Benchmark for Au2P3 (C2/m)

Volume: calculated: vdW-DF-cx 18.91 Å³/atom; PET-MAD-S 1.6 (machine-learned potential) 19.13 Å³/atom; SevenNet-0 (machine-learned potential) 19.56 Å³/atom; SevenNet-l3i5 (machine-learned potential) 19.63 Å³/atom; PBE 19.52 Å³/atom; PBEsol 18.75 Å³/atom; r²SCAN 19.21 Å³/atom; PET-OMat-S (machine-learned potential) 19.36 Å³/atom; r2SCAN+rVV10 18.93 Å³/atom; LDA 18.11 Å³/atom; LAK 20.3 Å³/atom | experiment: 18.77 Å³/atom (diffraction)
Formation energy: calculated: r2SCAN+rVV10 -0.143 eV/atom; PET-OMat-S (machine-learned potential) -0.155 eV/atom; PBEsol -0.12 eV/atom; r²SCAN -0.166 eV/atom; SevenNet-0 (machine-learned potential) -0.145 eV/atom; SevenNet-l3i5 (machine-learned potential) -0.131 eV/atom | experiment: -97.5 kJ/mol, or -0.202 eV/atom (formation enthalpy, 298 K, relative to white phosphorus); -102.5 kJ/mol, or -0.2125 eV/atom (formation enthalpy, 298 K); -24.1 kcal/mol, or -0.209 eV/atom (formation enthalpy, single crystal, 298 K)